First-principles data

1. SnC in P-6m2: GW (G₀W₀@PBE) calculated band gap 0.72 eV
2. tetragonal SrZrO3 in I4/mcm: DFT (PBEsol) calculated band gap 3.56 eV
3. hexagonal HfWAlC in P-6m2, hexagonal, under 8 GPa: DFT (PBE) calculated band gap 0.00 eV
4. TiNiAl2 in I4/mmm, +4.5% uniaxial strain along [001]: BLYP calculated band gap 0.00 eV
5. t-HfO2: mBJ calculated band gap 6.40 eV; vs measured: HfO2 (phase not stated): band gap = 5.6 eV (approximate, gate dielectric)
6. tetragonal Sr2TiNbO6 in P4/mmm, tetragonal, -3% (001) biaxial strain: revTPSS calculated band gap 0.00 eV
7. trigonal YLiOSe in P3m1, trigonal, with the lattice vectors of YLiOTe: GW (G₀W₀@PBE) calculated band gap 2.29 eV
8. TlPbI3 in Pm-3m, on the lattice of CsPbI3: PBE0 calculated band gap 2.70 eV; vs measured: unstrained TlPbI3 (Cmcm): band gap = 2.3 eV
9. Y2MnSe4 in Fd-3m, on the lattice of Y2ZnSe4: revPBE calculated band gap 0.58 eV
10. cubic perovskite RbZnF3 in Pm-3m, cubic: DFT (PBEsol) calculated band gap 3.72 eV
11. trigonal HfZrVS6 in P3m1, trigonal: BLYP calculated band gap 0.00 eV
12. cubic PbTiO3 in Pm-3m, cubic, with the lattice vectors of BaTiO3: DFT (PBEsol) calculated band gap 1.62 eV
13. rock-salt PbS: GW (G₀W₀@PBE) calculated band gap 0.72 eV; vs measured: band gap = 0.41 eV (powder, diffuse reflectance)
14. w-BN, ε_biax = +3% in the (0001) plane, all other strains zero: GW (G₀W₀@PBE) calculated band gap 6.92 eV; vs measured: unstrained BN (hexagonal, P63/mmc): band gap = 5.9 eV (direct)
15. monoclinic In4GeO8 in C2/m, monoclinic: rSCAN calculated band gap 1.64 eV
16. C in Fd-3m, +3% biaxial strain in the (110) plane: GW (G₀W₀@PBE) calculated band gap 5.16 eV; vs measured: unstrained C (diamond, Fd-3m): band gap = 5.5 eV (bulk)
17. tetragonal La2PbHfO6 in P4/mmm, tetragonal: TPSS calculated band gap 0.00 eV
18. cubic SrS in Fm-3m, cubic, with the lattice vectors of SrSe: HSE03 calculated band gap 3.39 eV; vs measured: unstrained SrS (face-centred cubic, Fm-3m): band gap = 4.3 eV
19. rock-salt LiCl: GW (G₀W₀@PBE) calculated band gap 8.78 eV; vs measured: band gap = 9.4 eV
20. hexagonal PbBi in P-6m2, hexagonal: TPSS calculated band gap 0.00 eV
21. BaSrTi2O6 in Amm2, +2% biaxial strain in the (001) plane: hybrid DFT (HSE06) calculated band gap 3.45 eV; vs measured: Ba0.5Sr0.5TiO3 (alloy, Pm-3m): optical gap = 3.05 eV (film, spin-coated at 5500 rpm on Si, annealed at 850 C, Tauc plot from reflectance)
22. monoclinic K2TaNbO6 in Pm, monoclinic: MS2 calculated band gap 2.12 eV; vs measured: KTa0.5Nb0.5O3 (alloy): band gap = 3.6 eV
23. cubic TiS2, under 4 GPa: DFT (PBE) calculated band gap 0.00 eV; vs measured: TiS2 (C6 (CdI2 type), P-3m1) at ambient pressure: optical gap = 0.7 eV (298 K, near-stoichiometric, slightly Ti-rich)
24. trigonal WMoC in P3m1, trigonal: DFT (PBEsol) calculated band gap 0.00 eV
25. Ga3AlAs4 in Amm2, at 1.5 GPa: HSE06@PBE calculated band gap 1.60 eV; vs measured: Ga0.75Al0.25As (alloy, F-43m): band gap = 1.81 eV (film, 300 K, direct, reflectivity)
26. HfSn2S6 in C2/m: DFT (LDA) calculated band gap 0.33 eV
27. monoclinic PbGeO2 in Cm, monoclinic, under 4 GPa: DFT (LDA) calculated band gap 1.18 eV
28. trigonal Zn2HgS2Te in P3m1, trigonal: HSE03 calculated band gap 0.00 eV
29. LaH3 in Fm-3m: PBEsol+SOC calculated band gap 0.00 eV; vs measured: optical gap = 1.87 eV
30. cubic AlGe2TaO6 in Fm-3m, cubic: BLYP calculated band gap 2.11 eV
31. hexagonal Na2S in P63/mmc, hexagonal: hybrid DFT (HSE06) calculated band gap 2.66 eV
32. tetragonal LiLaTi2O6 in I-42m, tetragonal, under 1.5 GPa: hybrid DFT (HSE06) calculated band gap 3.54 eV